* zinc-blende SrO (F-43m): MACE-MPA-0 (machine-learned potential) volume 23 Å3/atom [experiment: SrO (Fm-3m): volume 17.18 Å³/atom (diffraction)]